{"compound": "SrPbRu2O6", "space_group": "I-42m, #121", "system": "+1% (110) biaxial strain", "method": "DFT (PBE)", "magnetization M [μ_B/atom]": 0.33}
{"compound": "CdSn2As2", "space_group": "R-3m, #166", "method": "DFT (PBEsol)", "mean density of states in a window of roughly ±0.2 eV centred on EF [states/eV per atom]": 0.276}
{"compound": "Hf3NiSi4", "space_group": "Pm, #6", "method": "PET-OMat-S (machine-learned potential)", "formation enthalpy [eV/atom]": -0.55}
{"compound": "Heusler Rh2MnSn", "space_group": "Fm-3m, #225", "method": "DFT (PBEsol)", "average volume per atom [Å³/atom]": 14.9, "experiment": "volume = 15.20 Å³/atom (diffraction)"}
{"compound": "rock-salt CaSe", "space_group": "Fm-3m", "system": "+0.75% uniaxial strain along [110]", "method": "DFT (PBEsol)", "calculated minimum vertical band gap [eV]": 2.810, "experiment": "unstrained CaSe (NaCl type, Fm-3m): smallest direct gap = 4.9 eV (single crystal, 2 K, direct gap at X point)"}
{"compound": "TaNbO5", "space_group": "Pmn21", "system": "+1.5% biaxial strain in the (010) plane, other dimensions held", "method": "DFT (PBEsol)", "average nearest-neighbor distance [Å]": 1.902, "shortest Nb–X distance (X in the first shell) [Å]": 1.810, "first-shell Nb bond distance (max.) [Å]": 2.262}
{"compound": "SiC", "space_group": "Pmm2, #25", "method": "DFT (r2SCAN)", "mean density of states in a window of roughly ±0.4 eV centred on EF [states/eV per atom]": 0.118}
{"compound": "VPtNi", "space_group": "Imm2, #44", "system": "uniaxial [100] strain of +2%, laterally clamped", "method": "DFT (PBE)", "calculated Eg [eV]": 0.00}
{"compound": "1T-SnSe2", "system": "-1% (0001) biaxial strain", "method": "MACE-MPA-0+D3(BJ) (machine-learned potential)", "average volume per atom [Å³/atom]": 25.4, "experiment": "unstrained SnSe2 (P-3m1): volume = 25.73 Å³/atom (diffraction)"}
{"compound": "SrZn2N2", "space_group": "P2/m, #10", "system": "uniaxial [100] strain of +0.8%", "method": "DFT (r2SCAN)", "unit-cell edge length a [Å]": 4.106, "length of lattice vector b [Å]": 3.392, "unit-cell parameter c [Å]": 5.593, "ρ_calc [g/cm³]": 5.490, "average nearest-neighbor distance [Å]": 2.095, "shortest Sr–X distance (X in the first shell) [Å]": 2.663}
{"compound": "NbSe2", "system": "sheet", "method": "DFT (PBEsol)", "work function φ [eV]": 5.56}
{"compound": "CrN", "space_group": "I4/mmm, #139", "method": "optB86b-vdW", "average volume per atom [Å³/atom]": 8.7, "experiment": "CrN (Fm-3m): volume = 8.92 Å³/atom (diffraction)"}
{"compound": "delta′-Ti2N", "system": "-1.5% (001) biaxial strain", "method": "DFT (LDA)", "average volume per atom [Å³/atom]": 11.8, "experiment": "unstrained Ti2N (I41/amd): volume = 12.58 Å³/atom (diffraction)"}
{"compound": "InAlO3", "space_group": "R3c, #161", "method": "DFT (PBE)", "formation enthalpy [eV/atom]": -2.24}
{"compound": "wurtzite ZnO", "space_group": "P63mc", "system": "-2.4% biaxial strain in the (0001) plane, other dimensions held", "method": "SevenNet-l3i5+D3(BJ) (machine-learned potential)", "lowest zone-centre optic mode frequency (negative when imaginary) [1/cm]": 78.45}
{"compound": "Hg4Zn4S7Se", "space_group": "P3m1", "system": "-3% uniaxial strain along [0001]", "method": "PET-OMat-S (machine-learned potential)", "average volume per atom [Å³/atom]": 23.6}